Computed values

Calculations on LaLu₅IrSe₂ (space group Amm2) with PET-MAD-S 1.6 (machine-learned potential) (remark: doubtful: it relaxed to a cell whose proportions differ from the given one's by over 8%) yield a volume per atom of 24.4 A^3/atom.
Calculations on Sr₂SiO₄ (strontium orthosilicate) (space group I4/mmm) with DFT-LDA yield a volume per atom of 11.6 A^3/atom.
Calculations on Mg2NiGa3 (space group R-3m) with DFT (PBEsol) yield a volume per atom of 15.9 A^3/atom.
With r2SCAN meta-GGA, we obtain for CdMnSe2 (space group Cm) a volume per atom of 27.0 A^3/atom.
As measured, GaTe (C2/m) has a volume of 29.94 Å³/atom (diffraction). With rev-vdW-DF2, we obtain for hexagonal GaTe (space group P63/mmc) a volume per atom of 30.8 A^3/atom.
Calculations on PbGeTeO₆ (space group P6̄c2) with r2SCAN meta-GGA yield a volume per atom of 13.7 A^3/atom.
With DFT (PBEsol), we obtain for Pt₁₀NiPd (space group P2/m) a volume per atom of 14.8 A^3/atom.
In experiments on ZnGeAs2 (I-42d), the volume is 22.40 Å³/atom (diffraction). With DFT (PBEsol), we obtain for chalcopyrite zinc germanium arsenide a volume per atom of 22.4 A^3/atom.
With DFT (PBEsol), we obtain for Re₃Pt₁₂Ni (space group P4/mmm) a volume per atom of 14.6 A^3/atom.
Experiment gives unstrained Ba2SnO4 (I4/mmm) a volume of 16.17 Å³/atom (diffraction). With rigid-ion Morse (force field), we obtain for Ruddlesden-Popper barium orthostannate (space group I4/mmm) (uniaxial strain ε = +1% along [110]) a volume per atom of 16.5 A^3/atom.
Calculations on NiPtZn10 (space group Imm2) with r2SCAN meta-GGA yield a volume per atom of 13.5 A^3/atom.
With r2SCAN meta-GGA, we obtain for CoNiAgAl₃ (space group I4/mmm) (ordering with I4/mmm symmetry, 80% of pairs unlike) a volume per atom of 13.0 A^3/atom.
With PET-OMat-S+D3(BJ) (machine-learned potential), we obtain for Bi₄Se₃Te₃ (space group R3m) (uniaxial strain ε = +0.8% along [112̄0]) a volume per atom of 30.9 A^3/atom.
Calculations on TiBi (space group P63/mmc) (started as NiAs type) with DFT (PBEsol) yield a volume per atom of 23.1 A^3/atom.
Measurements on unstrained AlAs (F-43m) find a volume of 22.67 Å³/atom (diffraction). With AM05, we obtain for B8 aluminum arsenide ((0001) plane strained biaxially by +2%) a volume per atom of 18.5 A^3/atom.
With DFT (PBEsol), we obtain for Fe₁₁Si (space group Cmmm) (treated as non-magnetic) a volume per atom of 10.0 A^3/atom.
Calculations on Ta2NbW2Si4 (space group C2/m) with DFT (PBEsol) yield a volume per atom of 15.3 A^3/atom.
Calculations on C6N4 (space group P21/c) (+1.6% biaxial strain in the (010) plane) with r²SCAN+D3(BJ) yield a volume per atom of 15.1 A^3/atom.
Calculations on NbFe₃Te₄ (space group P4̄3m) with DFT (PBEsol) yield a volume per atom of 24.5 A^3/atom.
Calculations on tetradymite-type Bi2Te2Se (space group R-3m) (+3% uniaxial strain along [11-20]) with rVV10 yield a volume per atom of 34.3 A^3/atom.
When Ca3GeO (Pm-3m) is measured, the volume is 21.14 Å³/atom (diffraction). With r2SCAN meta-GGA, we obtain for cubic antiperovskite Ca3GeO (space group Pm-3m) a volume per atom of 20.8 A^3/atom.
As measured, unstrained LaVO4 (P21/c) has a volume of 13.90 Å³/atom (293 K, diffraction). With SevenNet-l3i5 (machine-learned potential), we obtain for tetragonal lanthanum vanadate (space group I4₁/amd) (uniaxial strain ε = -1% along [100]) a volume per atom of 15.5 A^3/atom.
With PET-OMat-S (machine-learned potential), we obtain for Cs2RuCl5Br (space group I4mm) (+1.5% uniaxial strain along [100]) a volume per atom of 33.5 A^3/atom.
Measurements on unstrained TiPdGe (P-62m) find a volume of 15.52 Å³/atom (293 K, diffraction). With r2SCAN meta-GGA, we obtain for TiPdGe (space group P-62m) (+2.4% uniaxial strain along [0001]) a volume per atom of 15.7 A^3/atom.